Computed values

formula, space group, system, experimental value, theory, remark, net magnetic moment μ [μB/atom]
U2SbN2, I4/mmm, "(101) surface, 10.9 Å film", -, PBEsol+SOC, -, 0.48
MnNiSn, P63/mmc, "(11-20) surface, 6.5 Å film", -, HSE06, -, 1.55
MnPSe4, C2/m, -, -, HSE06, -, 0.40
Fe2NiTe2, Ibam, "2D sheet, layer count 1", -, LDA, -, 1.13
RhCoZnAl, F-43m, "(110) surface, 6.2 Å slab", -, LDA, -, 0.14
MnFe2Pt8, C2/m, "(001) surface, 11.8 Å slab", -, PBEsol, -, 1.11
Cs2RuF2I4, I4/mmm, -, -, optB88-vdW, -, 0.22
Co2PtNi8, C2/m, "(100) surface, 12.3 Å slab", -, HSE06, -, 1.03
zircon-type NdCrO4, -, -, -, PBEsol+SOC, -, 0.66
Mn3Ga4, R-3m, -, -, r2SCAN+rVV10, -, 1.20
Ir8Rh2Co, C2/m, "(100) surface, 13.2 Å slab", -, r2SCAN+rVV10, -, 0.28
UGeTe, I4/mmm, "(100) surface, 6.1 Å film", -, LDA, -, 0.67
Hf2ZrCo3, P4/mmm, "(110) surface, 6.6 Å slab", -, r2SCAN, -, 0.22
Co3PtNi2, I41/amd, -, -, LDA+SOC, -, 1.08
MnPd4, I4/m, "(001) surface, 5.9 Å slab", -, PBEsol+SOC, not the ground state, 0.95
Mn4Fe2PbSi, P-4m2, -, -, r2SCAN, -, 1.94
Cr2Rh3Pt4, C2/m, "(001) surface, 22.9 Å slab", -, r2SCAN, not the ground state; doubtful, 0.37
MgY2CrB, P4/mmm, -, -, LDA, -, 0.43
Na3SmBr6, R-3, "(11-20) surface, 3.7 Å slab", -, PBEsol+SOC, -, 0.50
MnSnSb2O8, Cmmm, "(010) surface, 10.2 Å slab", -, PBEsol, not the ground state, 0.39
MnIr3, Pm-3m, -, -, PBEsol, -, 0.48
LiUN2, I41/amd, "(001) surface, 5.5 Å slab", -, r2SCAN, -, 0.25
GdPdCd, P-62m, -, "saturation moment per atom 2.433 μB (4.2 K, magnetization at 5 T)", r2SCAN, -, 2.51
Zr2Ir2FeCo, C2/m, -, -, r2SCAN, -, 0.69
MnFe3Ni, I4mm, "(110) surface, 7.9 Å slab", -, HSE06, -, 2.67
Ni3Fe, P63/mmc, "(0001) surface, 8.0 Å slab", -, LDA (VWN), -, 1.15
Pt2Ni, I4/mmm, "(100) surface, 5.4 Å film", -, N12, -, 0.42
Hf2MoO6, C2/m, -, -, r2SCAN, -, 0.22
V4Co5Pd, Cm, -, -, r2SCAN, doubtful, 0.18
AmP, Fm-3m, "(110) surface, 11.9 Å film", -, HSEsol, -, 3.00
URuGa, P-62m, "(10-10) surface, 5.8 Å film", -, PBEsol, -, 0.61
MgFe4Sn6, I-42m, "(001) surface, 9.5 Å slab", -, PBEsol, -, 0.69